PBE run on 2H-AuAlO₂ (10-10) surface, 10.2 Å film finished: computed band gap E_g = 0.3 eV
HSE06 run on diamond cubic Si [Fd-3m] finished: computed band gap E_g = 1.2 eV [expt.: band gap 1.1 eV (diamond cubic)]
LDA run on CsICl2 [R-3m] finished: computed band gap E_g = 1.9 eV
HSE06@PBE run on γ-NaAlO₂ finished: computed band gap E_g = 5.4 eV